At the rev-vdW-DF2 level, olivine-type beryllium aluminate shows a formation energy of -3.2 eV/atom. In the lab, BeAl2O4 (Pnma) shows a formation enthalpy of -2301.2 kJ/mol, or -3.4072 eV/atom (orthorhombic, 298 K). At the vdW-DF-cx level, NaO6ScSe2 [Pnma, orthorhombic] shows a formation energy of -1.8 eV/atom. According to SCAN, Na3Li(SO4)2·6H2O [R3c, rhombohedral] has a formation energy of -1.5 eV/atom. According to HSE06, corrected for spin-orbit coupling, MoI2 [Cmce] (remark: it relaxed far from the starting structure) has a formation energy of -0.5 eV/atom. In the lab, it shows a formation enthalpy of -105 kJ/mol. At the HSEsol level, monazite-type strontium selenate shows a formation energy of -1.8 eV/atom. In the lab, it shows a formation enthalpy of -1156 kJ/mol (monoclinic). At the revTPSS level, alpha-copper(I) azide shows a formation energy of 0.8 eV/atom. In the lab, it shows a formation enthalpy of 281 kJ/mol, or 0.728 eV/atom. At the r2SCAN+rVV10 level, titanium(IV) chloride [P21/c, monoclinic] shows a formation energy of -1.9 eV/atom. According to r2SCAN+rVV10, corrected for spin-orbit coupling, Cl3HgTl [Pnma, orthorhombic] has a formation energy of -1.0 eV/atom. According to optB88-vdW, orthorhombic cesium lead bromide [Pnma, orthorhombic] (remark: it relaxed far from the starting structure) has a formation energy of -1.4 eV/atom. According to rev-vdW-DF2, diopside (calcium magnesium metasilicate) [C2/c, monoclinic] has a formation energy of -3.1 eV/atom. Experiment gives it a formation enthalpy of -3.318 eV/atom (298.15 K, critical compilation of experimental data). At the PBE0 level, potassium tetraborate [P-1, triclinic] shows a formation energy of -2.5 eV/atom. In the lab, K2B4O7 (phase not stated) shows a formation enthalpy of -796.9 kcal/mol (polycrystal, 298 K, solution calorimetry). According to B3LYP, barium magnesium fluoride [Cmc21, orthorhombic] has a formation energy of -4.0 eV/atom.